r2SCANh run on SiSe in Cmc21 finished: V/N = 26 Å³ per atom
r2SCAN run on MgCdSe2 in P-4m2 finished: V/N = 27 Å³ per atom
r2SCAN run on orthorhombic Ba3 O1 Sb2 in Pbam, orthorhombic finished: V/N = 34 Å³ per atom; vs observed: volume = 33.35 Å³/atom (293 K, diffraction)
r2SCAN+rVV10 run on LiErCl4 in P2/c finished: V/N = 23 Å³ per atom
r2SCAN+rVV10 run on orthorhombic Ag3 As1 S4 in Pmn2_1, orthorhombic finished: V/N = 22 Å³ per atom; vs observed: volume = 22.33 Å³/atom (diffraction)
r2SCAN run on tetragonal Nb3 O10 Sr4 in I4/mmm, tetragonal finished: V/N = 14 Å³ per atom
HSE06 run on monoclinic Cd1 Cu2 Ge1 S2 Te2 in C2, monoclinic finished: V/N = 24 Å³ per atom
HSE06 run on orthorhombic Ca1 In2 O4 in Pnma, orthorhombic finished: V/N = 13 Å³ per atom
r2SCAN+rVV10 run on orthorhombic As2 Ba2 Zn1 in Ibam, orthorhombic finished: V/N = 30 Å³ per atom; vs observed: volume = 30.14 Å³/atom (200 K, diffraction)
r2SCAN run on rhombohedral Ni3 Sc2 Si1 in R-3m, rhombohedral finished: V/N = 14 Å³ per atom
HSE06+D3 run on TaI2Cl2 in Immm finished: V/N = 29 Å³ per atom
r2SCAN+rVV10 run on orthorhombic As2 Ca1 Mg1 Sr1 in Cmc2_1, orthorhombic finished: V/N = 26 Å³ per atom
r2SCAN run on tetragonal Te2 Zr3 in I4/mmm, tetragonal finished: V/N = 27 Å³ per atom
HSE06+D3 run on rhombohedral S1 Sb2 Se2 in R-3m, rhombohedral, spin-paired calculation finished: V/N = 25 Å³ per atom
r2SCANh run on Na2NbO2(AsO4) in C2/c finished: V/N = 13 Å³ per atom
r2SCAN run on hexagonal Ac1 Pt3 in P6_3/mmc, hexagonal finished: V/N = 20 Å³ per atom
r2SCAN run on γ-TiAl in P4/mmm finished: V/N = 16 Å³ per atom
PBE0 run on Zn2Te3O8 in C2/c finished: V/N = 15 Å³ per atom; vs observed: volume = 14.82 Å³/atom (diffraction)
r2SCAN run on ScRh2Sn2 in P4/nmm finished: V/N = 20 Å³ per atom
HSE06 run on CdGeO3 ilmenite finished: V/N = 11 Å³ per atom; vs observed: CdGeO3 (C2/c): volume = 12.98 Å³/atom (diffraction)
r2SCAN run on PbLa2S4 in I-42d finished: V/N = 24 Å³ per atom
r2SCAN+rVV10 run on tetragonal Ge1 Mg2 P4 Sn1 in I-4, tetragonal finished: V/N = 23 Å³ per atom
r2SCAN run on monoclinic Ba1 N6 in P2_1/m, monoclinic finished: V/N = 16 Å³ per atom
r2SCAN run on monoclinic Mg1 S3 Zn2 in Cc, monoclinic finished: V/N = 21 Å³ per atom